Simulation summary

[DFT (PBE)] γ-CsPbI3 (space group Pnma): a-axis lattice constant = 9.117 Å, b-axis lattice constant = 12.649 Å, unit-cell edge length c = 8.725 Å; vs measured: a = 10.45, b = 4.796, c = 17.76 Å (single crystal, 295 K, single-crystal X-ray diffraction, on the paper's own axes)